{"compound": "wurtzite AlSb", "system": "(10-10) face, film thickness 3.8 Å", "method": "HSE06@PBE", "calculated band gap [eV]": 2.47, "measured": "bulk AlSb (F-43m): band gap = 1.6 eV (300 K)"}
{"compound": "CuPt-ordered GaAlAs2", "space_group": "R3m", "system": "(11-20) surface, 6.1 Å film", "method": "HSEsol", "calculated band gap [eV]": 0.89}
{"compound": "BP", "space_group": "R-3m, No. 166", "system": "(11-20) face, film thickness 4.8 Å", "method": "r2SCAN+D3(BJ)-ATM", "calculated band gap [eV]": 0.00, "measured": "bulk BP (phase not stated): band gap = 2.1 eV (approximate value)"}
{"compound": "α-GeSe", "space_group": "Pnma", "system": "sheet, 2 layers", "method": "rev-vdW-DF2", "calculated band gap [eV]": 1.01, "measured": "GeSe (Pnma): band gap = 1.26 eV (nanostructure, 4 layers, diffuse reflectance)"}
{"compound": "ordered Ge0.5Si0.5O2", "space_group": "Cmmm, No. 65", "system": "(010) face, film thickness 6.2 Å", "method": "HSEsol", "calculated band gap [eV]": 3.97}
{"compound": "WP", "system": "thin (100)-oriented layer, roughly 8 angstroms thick", "method": "RPBE", "calculated band gap [eV]": 0.00}
{"compound": "AsSbSe2Te", "space_group": "R3m, No. 160", "system": "free-standing 2D crystal, 1L", "method": "LDA", "calculated band gap [eV]": 0.73}
{"compound": "LaTiAl4", "space_group": "P6/mmm", "system": "(11-20) surface, 8.9 Å film", "method": "PBE", "calculated band gap [eV]": 0.00}
{"compound": "TiMoC", "space_group": "P3m1, No. 156", "system": "(11-20) face, film thickness 4.5 Å", "method": "r2SCAN+rVV10", "calculated band gap [eV]": 0.00}
{"compound": "BaSr2TiMoO8", "space_group": "R3m, No. 160", "method": "HSE06", "calculated band gap [eV]": 4.31}
{"compound": "SnSiO4", "space_group": "P-421m", "system": "(100) surface, 4.5 Å film", "method": "HSE06@PBE", "calculated band gap [eV]": 4.48}
{"compound": "PtCu2", "space_group": "P2_1/m, No. 11", "system": "(100) face, film thickness 8.9 Å", "method": "r2SCAN", "calculated band gap [eV]": 0.00}
{"compound": "NbSe2", "space_group": "P6_3/mmc, No. 194", "system": "free-standing 2D crystal, 4-layer", "method": "r2SCAN", "calculated band gap [eV]": 0.00, "measured": "bulk NbSe2 (2H, P63/mmc): band gap = 0 eV (a metal, no gap)"}
{"compound": "trigonal Te", "space_group": "P3_121, No. 152", "system": "(0001) face, film thickness 4.0 Å", "method": "PBEsol", "calculated band gap [eV]": 0.00, "measured": "bulk Te (hexagonal, P3121): band gap = 0.32 eV (electrical conductivity)"}
{"compound": "TiWTa4Al18", "space_group": "Cmmm, No. 65", "method": "r2SCAN", "calculated band gap [eV]": 0.00}
{"compound": "B4 MgS", "system": "(10-10) face, film thickness 3.5 Å", "method": "HSE06@PBE", "calculated band gap [eV]": 4.65}
{"compound": "CuAu-ordered In0.5Ga0.5P", "method": "GW (G0W0@PBE)", "calculated band gap [eV]": 1.62, "measured": "In0.5Ga0.5P (alloy, F-43m): band gap = 1.9 eV (298 K, direct, random alloy (disordered Ga/In))"}
{"compound": "CsKS", "space_group": "F-43m, No. 216", "method": "r2SCAN", "calculated band gap [eV]": 2.47}
{"compound": "ordered WSe1.5S0.5", "space_group": "Cm, No. 8", "method": "HSE06@PBE", "calculated band gap [eV]": 1.34}
{"compound": "HfNbC2", "space_group": "P-6m2, No. 187", "system": "(11-20) face, film thickness 9.6 Å", "method": "r2SCAN", "calculated band gap [eV]": 0.00}
{"compound": "cubic ZnTe", "method": "HSE06@PBE", "calculated band gap [eV]": 2.41, "measured": "band gap = 2.26 eV"}
{"compound": "InGaO3", "space_group": "R3c, No. 161", "method": "HSE06@PBE", "calculated band gap [eV]": 3.29, "measured": "InGaO3 (β-Ga2O3 type, C2/m): band gap = 3.3 eV (approximate)"}
{"compound": "HfTiNbVO8", "space_group": "Pm", "method": "LDA", "calculated band gap [eV]": 0.00}
{"compound": "CuGaW2O8", "space_group": "C2/c, No. 15", "method": "HSE03", "calculated band gap [eV]": 1.42}
{"compound": "Sc2InN3", "space_group": "Pmmm, No. 47", "method": "PBEsol", "calculated band gap [eV]": 0.65}
{"compound": "SnTe2", "space_group": "Pa-3", "system": "(001) surface, 14.9 Å film", "method": "r2SCAN", "calculated band gap [eV]": 0.36}
{"compound": "ordered InTe0.5S0.5", "space_group": "Pmn2_1, No. 31", "system": "(100) face, film thickness 8.4 Å", "method": "RPBE", "calculated band gap [eV]": 0.87}
{"compound": "In2AlSb3", "space_group": "I-4m2, No. 119", "system": "(100) face, film thickness 6.9 Å", "method": "r2SCAN", "calculated band gap [eV]": 0.35}
{"compound": "TiPdGe", "space_group": "P-62m, No. 189", "system": "(10-10) face, film thickness 7.6 Å", "method": "r2SCAN", "calculated band gap [eV]": 0.00}
{"compound": "CsK3Pb2O6", "space_group": "Pm", "method": "PBE+D3", "calculated band gap [eV]": 1.50}
{"compound": "beta-Ga2O3", "space_group": "C2/m", "method": "HSE06@PBE", "calculated band gap [eV]": 3.65, "measured": "band gap = 4.6 eV (β)"}
{"compound": "TlInP2", "space_group": "R3m, No. 160", "system": "(11-20) face, film thickness 8.5 Å", "method": "PBE", "calculated band gap [eV]": 0.78}